Computed values

We ran PBE+D3 on rhombohedral ordered HgSe0.5Te0.5 (R3m) ((10-10)-plane biaxial strain: +3%) (remark: doubtful: the gap is so narrow that the bands may be crossed or inverted) and found that its computed smallest direct gap is 0.027 eV.

We ran PBE on orthorhombic RuNiSnSi (Pmn21) ((100)-plane biaxial strain: +1.6%) and found that its volume is 16.1 Å³ per atom.

When trigonal CuGaOS (P3m1) is calculated with MACE-MPA-0 (machine-learned potential), the volume is 15.5 Å³ per atom.

We ran PBEsol on monoclinic ordered Sc0.5In0.25Al0.25N (P2/m) (shear strain of +5.4% between the [100] and [010] directions) and found that its mean distance to the nearest neighbour is 2.155 Å, its shortest distance from Al to its first shell of neighbours is 2.114 Å and its longest distance from Al to its first shell of neighbours is 2.237 Å.

We ran PBE+D3(BJ) on monoclinic NbWSn2S8 (Cm) and found that its lattice constant a is 12.25 Å, its lattice constant b is 6.829 Å, its lattice constant c is 6.243 Å, its density is 5.217 g/cm³, its mean distance to the nearest neighbour is 2.442 Å and its β of the conventional cell is 110.1 °.

When half-Heusler MnNiSb is calculated with PBE, the density of states within about 0.2 eV of the Fermi level is 0.251 states/eV per atom, the mean Fermi velocity is 7.951 10⁵ m/s, the spin polarisation near the Fermi level is 94.46 % and the largest spin moment on one atom is 3.686 μB. In experiments on MnNiSb (F-43m), the ordered moment is 3.85 μB (half-Heusler, for Mn, spin moment only, XMCD sum rules).

When rhombohedral MnFe2Ge (R-3m) is calculated with SevenNet-0 (machine-learned potential), the volume is 11.6 Å³ per atom.

We ran LDA on trigonal ordered Cd0.5Zn0.5S0.5Se0.5 (P3m1) ((0001)-plane biaxial strain: -1.5%) and found that its lowest optical phonon at the zone centre (negative if imaginary) is 43.88 cm⁻¹.

When cubic NiSi2 (nickel disilicide) (Fm-3m) (-1.5% [001] uniaxial strain) is calculated with GFN1-xTB (tight binding) (remark: without LO-TO splitting), the top optical phonon is 212 cm⁻¹.

We ran PBE on RbK2Mn2F7 (I4/mmm) (remark: not the ground state; without LO-TO splitting) and found that its top optical phonon is 381 cm⁻¹.

We ran HSE06@PBE on tetragonal YTaO4 (yttrium tantalate) (P-4m2) and found that its computed smallest direct gap is 4.771 eV. In experiments on YTaO4 (C2/c), the band gap is 5.0 eV (transmittance).

When β-lead fluoride is calculated with PBE, the lattice constant a is 5.992 Å, the density is 7.568 g/cm³, the mean distance to the nearest neighbour is 2.595 Å, the shortest distance from Pb to its first shell of neighbours is 2.595 Å and the longest distance from Pb to its first shell of neighbours is 2.595 Å. When it is measured, a = 5.94 Å (diffraction) and the density is 7.79 g/cm³ (fluorite, single crystal, 300 K, X-ray density).

We ran PBEsol on rhombohedral CaAl2SnO6 (R-3) (pressurized to 3 GPa) and found that its static permittivity is 8.8.

When orthorhombic Sr2CdGeO5 (Pmm2) is calculated with r2SCAN, the density is 5.279 g/cm³, the mean distance to the nearest neighbour is 2.074 Å, the lattice constant a is 4.011 Å, the lattice constant b is 7.956 Å, the lattice constant c is 4.340 Å and the mean distance from the Sr site to its 7 nearest neighbours is 2.653 Å.

We ran PBEsol on monoclinic NaMg4LaAs4 (P2/m) and found that its bulk modulus is 52 GPa.

We ran r2SCAN+D3(BJ) on rhombohedral CdCl2 (cadmium chloride) (R-3m) ((0001)-plane biaxial strain: -0.75%) and found that its lattice constant a is 3.813 Å, its lattice constant c is 17.50 Å, its density is 4.143 g/cm³, its mean distance to the nearest neighbour is 2.637 Å, its shortest distance from Cl to its first shell of neighbours is 2.637 Å and its longest distance from Cl to its first shell of neighbours is 2.637 Å. When unstrained CdCl2 (CdCl2 type, R-3m) is measured, a = 3.85, c = 17.46 Å. When unstrained CdCl2 (R-3m) is measured, the density is 4.047 g/cm³ (298 K, specific gravity).